Task: estimate the DFT-LDA result for Ga2Al2As2PSb (P2, No. 3).
Answer: mean atomic volume 23 Å3/atom

Task: estimate the r2SCAN meta-GGA result for La2GaAl2Sn (Amm2).
Answer: mean atomic volume 26 Å3/atom

Task: estimate the vdW-DF3-opt1 result for NaCaLaF6 (P3, No. 143) (-3% isotropic strain within the (0001) plane).
Answer: mean atomic volume 13 Å3/atom

Task: estimate the SevenNet-l3i5 (machine-learned potential) result for HgInCl (F-43m, No. 216).
Answer: mean atomic volume 35 Å3/atom

Q: What does HSE12s give for Ti3WZn2 (P4/mmm, No. 123)?
A: The mean atomic volume is 16 Å3/atom.

Task: estimate the GGA-PBEsol result for BaMg7O8 (P-6m2, No. 187).
Answer: mean atomic volume 11 Å3/atom

Q: What does HSE12s give for Mo6RuAl (Pm-3, No. 200)?
A: The mean atomic volume is 15 Å3/atom.

Task: estimate the optB88-vdW result for palladium tetrafluoride (Fdd2, No. 43) (+1.6% isotropic strain within the (001) plane).
Answer: mean atomic volume 13 Å3/atom
In experiments on unstrained PdF4 (Fdd2), the volume is 12.57 Å³/atom (diffraction).

Q: What does r2SCAN+SOC give for GeSi4C (Cm, No. 8)?
A: The mean atomic volume is 17 Å3/atom.

Q: What does GGA-PBEsol give for CdHgO2 (P63/mmc, No. 194)?
A: The mean atomic volume is 16 Å3/atom.
Experiment gives CdHgO2 (C2/m) a volume of 15.04 Å³/atom (diffraction).

Task: estimate the r2SCAN meta-GGA result for B2 MnPd (+2.4% isotropic strain within the (001) plane) (remark: not the ground state).
Answer: mean atomic volume 15 Å3/atom
Experiment gives unstrained MnPd (Pm-3m) a volume of 15.63 Å³/atom (diffraction).

Q: What does PET-OMAD-S (machine-learned potential) give for MgHg4SeTe4 (Imm2, No. 44) (at 4 GPa)?
A: The mean atomic volume is 30 Å3/atom.

Task: estimate the MACE-MPA-0 (machine-learned potential) result for WSiC2 (Pmn21, No. 31).
Answer: mean atomic volume 11 Å3/atom

Q: What does OFR2 give for Au2SbAsS4 (P1)?
A: The mean atomic volume is 25 Å3/atom.

Q: What does LAK give for defect chalcopyrite cadmium thioaluminate?
A: The mean atomic volume is 23 Å3/atom.
When it is measured, the volume is 22.82 Å³/atom (diffraction).

Task: estimate the r2SCAN meta-GGA result for TiNbCu (P4/nmm, No. 129).
Answer: mean atomic volume 15 Å3/atom

Q: What does HSE06 hybrid DFT give for TaAg2Cu3 (P4mm) (at 16 GPa)?
A: The mean atomic volume is 13 Å3/atom.

Q: What does GGA-PBEsol give for Cs2KRbS2 (P-4m2, No. 115)?
A: The mean atomic volume is 39 Å3/atom.

Q: What does HSE06 hybrid DFT give for Ag4Zn2InGa (Cmmm)?
A: The mean atomic volume is 17 Å3/atom.

Task: estimate the DFT-LDA result for HfPtNi2 (P4/mmm, No. 123).
Answer: mean atomic volume 13 Å3/atom

Q: What does GGA-PBEsol give for Ru3PtAl4 (Pmmm)?
A: The mean atomic volume is 13 Å3/atom.

Q: What does BEEF-vdW give for Na2BaO2 (P-3m1, No. 164)?
A: The mean atomic volume is 18 Å3/atom.

Task: estimate the r2SCAN meta-GGA result for CaMnF6 (R-3) (+0.5% biaxial strain in the (0001) plane) (remark: doubtful: it relaxed to a cell whose proportions differ from the given one's by over 8%).
Answer: mean atomic volume 14 Å3/atom

Q: What does rMS-RPBEl give for Cu2Pt (Fd-3m)?
A: The mean atomic volume is 13 Å3/atom.